{"formula": "B2NP", "sg": "P-4m2", "xc": "PBEsol", "volume [Å³/atom]": 8.6}
{"formula": "CsCl-type NiAl", "case": "P = 7.5 GPa", "xc": "EAM (force field)", "volume [Å³/atom]": 10.9, "observed": "NiAl (Pm-3m) at ambient pressure: volume 11.96 Å³/atom (diffraction)"}
{"formula": "cubic Mg2Si", "case": "+3% axial strain in the [001] direction", "xc": "PBEsol", "volume [Å³/atom]": 21.5, "observed": "unstrained Mg2Si (Fm-3m): volume 21.34 Å³/atom (diffraction)"}
{"formula": "PtCu2 intermetallic", "sg": "Fd-3m, No. 227", "xc": "PET-OMAD-S (machine-learned potential)", "volume [Å³/atom]": 12.4}
{"formula": "Nb2SnC MAX phase", "xc": "PBEsol", "volume [Å³/atom]": 15.6}
{"formula": "K1 N1 O3", "sg": "R3m, No. 160", "case": "P = 8 GPa", "xc": "PBEsol", "volume [Å³/atom]": 11.6, "observed": "K1 N1 O3 (R3m) at ambient pressure: volume 15.92 Å³/atom (diffraction)"}
{"formula": "As1 Ga1 In1 P1", "sg": "P3m1, No. 156", "xc": "SevenNet-0 (machine-learned potential)", "volume [Å³/atom]": 24.9}
{"formula": "Ge1 Li1 O4 P1", "sg": "I-4, No. 82", "xc": "WC", "volume [Å³/atom]": 13.5}